With PW91, we obtain for Ge4PbSe2Te3 (Cm, #8) (remark: doubtful: it includes the strain energy of another functional's geometry) an E_f of -0.17 eV/atom.

Calculations on CuPt-ordered InP0.5As0.5 with PBE+D3 (remark: doubtful: it includes the strain energy of another functional's geometry) yield an E_f of -0.25 eV/atom.

With PBEsol+D3(BJ), we obtain for ordered SnS1.25Se0.75 (P3m1, #156) (remark: doubtful: it includes the strain energy of another functional's geometry) an E_f of -0.50 eV/atom.

With GGA-PBE, we obtain for ordered InAs0.8Sb0.2 (Cm, #8) (remark: doubtful: it includes the strain energy of another functional's geometry) an E_f of -0.19 eV/atom.

With r²SCAN+rVV10, we obtain for Hf2ZrVSe8 (P-3m1) (remark: doubtful: it includes the strain energy of another functional's geometry) an E_f of -1.34 eV/atom.

Calculations on ordered W0.25Mo0.75 (P2/m, #10) with PET-OMat-S (machine-learned potential) yield an E_f of -0.01 eV/atom.

With GGA-PBE, we obtain for Nb2Co3Ag (R-3m) an E_f of 0.18 eV/atom.

Calculations on GeO8Ti3 (Cm, #8) with GGA-PBEsol yield an E_f of -2.80 eV/atom.

Calculations on ordered Hf0.25Zr0.75S2 (Pm, #6) with MACE-MPA-0 (machine-learned potential) yield an E_f of -1.49 eV/atom.

Calculations on Pb2TeS (Imma) with PET-MAD-S 1.6 (machine-learned potential) yield an E_f of -0.38 eV/atom.

Calculations on Li4GeO4 (Cmcm) with GGA-PBE (remark: doubtful: it includes the strain energy of another functional's geometry) yield an E_f of -1.95 eV/atom.

With PET-OMat-S (machine-learned potential), we obtain for AlGaN3Sc (P3m1, #156) an E_f of -1.03 eV/atom.

In experiments on PbTiO3 (P4mm), the formation enthalpy is -1191 kJ/mol (single crystal, 298 K, Knudsen effusion mass spectrometry with DSC heat capacities). Calculations on tetragonal PbTiO3 (P4mm) with GGA-PBE (remark: doubtful: it relaxed to a cell whose proportions differ from the given one's by over 8%) yield an E_f of -2.33 eV/atom.

Calculations on Fe3S3Tl (P63/m, #176) with PW91 (remark: doubtful: it includes the strain energy of another functional's geometry) yield an E_f of -0.38 eV/atom.

Calculations on Ge5Si5Sn2 (P3m1, #156) with GGA-PBEsol yield an E_f of 0.08 eV/atom.

Calculations on CaGeIn2Si (I4mm, #107) with r²SCAN (remark: doubtful: it includes the strain energy of another functional's geometry) yield an E_f of -0.12 eV/atom.